Sn$_2$CuAg$_5$ [#6], +0.5% [100] uniaxial strain by PBEsol → volume 17.5 Å³/atom
HfZr3CN3 [R3m], +2.4% biaxial strain in the (0001) plane by PET-MAD-S 1.6 (machine-learned potential) → volume 12.7 Å³/atom
Hf$_2$SrBaO$_6$ [#123], ordering with P4/mmm symmetry, 67% of pairs unlike by PBEsol → volume 14.0 Å³/atom
TaCrO$_4$ [#31], NSP calculation by PBEsol → volume 11.1 Å³/atom
Sn$_2$Ge$_5$C [#160] by GFN1-xTB (tight binding) → volume 22.6 Å³/atom
Ti$_3$NbO$_8$ [#25], (100)-plane biaxial strain: +4.5% by MACE-MPA-0 (machine-learned potential) → volume 19.1 Å³/atom
Mo$_3$WS$_6$Se$_2$ [#187], +2.25% [11$\bar{2}$0] uniaxial strain by GFN1-xTB (tight binding) → volume 18.3 Å³/atom
CoFeLi$_2$O$_4$ [#10] by PBEsol → volume 8.4 Å³/atom
NbS$_2$Cl$_2$ [#12], -2.4% [100] uniaxial strain by r2SCAN+D3(BJ) → volume 21.2 Å³/atom; vs expt.: unstrained NbS2Cl2 (C2/m): volume = 21.75 Å³/atom (diffraction)
ZnSiAs2 [R3m] by MACE-MPA-0 (machine-learned potential) → volume 22.7 Å³/atom
Co$_2$YSi [#194] by PBE → volume 14.4 Å³/atom
AlB2N3 [Cmc21], at 4 GPa by PET-MAD-S 1.6 (machine-learned potential) → volume 7.1 Å³/atom
Ga3AlP4 [Cm], +2% biaxial strain in the (010) plane by r2SCAN → volume 20.9 Å³/atom
Mg$_2$SiGeO$_6$ [#146] by PBE → volume 9.6 Å³/atom
AlGaP$_2$N$_4$ [#25] by PBE+D3(BJ) → volume 11.0 Å³/atom
Bi$_2$NiCoIn$_2$ [#160] by PET-OMat-S (machine-learned potential) → volume 22.1 Å³/atom
CuAu-I ordered GaInAs$_2$ [#115] by PBE → volume 26.6 Å³/atom
NbLiO$_3$ [#38] by PW91 → volume 12.7 Å³/atom; vs expt.: NbLiO3 (R3c): volume = 10.62 Å³/atom (diffraction)
Al$_2$ZnNi [#11], (010)-plane biaxial strain: -1% by PET-OMat-S (machine-learned potential) → volume 14.1 Å³/atom
HfWN [P31m], +2.4% biaxial strain in the (11-20) plane by r2SCAN → volume 13.8 Å³/atom
CuAu-ordered InGaSb$_2$, at a pressure of 1.5 GPa by r2SCAN+rVV10 → volume 30.6 Å³/atom
GaInPAs [#160] by PBEsol → volume 24.0 Å³/atom
C49 TiSi2 [Cmcm] by PBEsol → volume 13.9 Å³/atom; vs expt.: TiSi2 (Fddd): volume = 14.14 Å³/atom (diffraction)
Ga$_2$SeS [#187], at a pressure of 2 GPa by PBE+D3(BJ) → volume 21.8 Å³/atom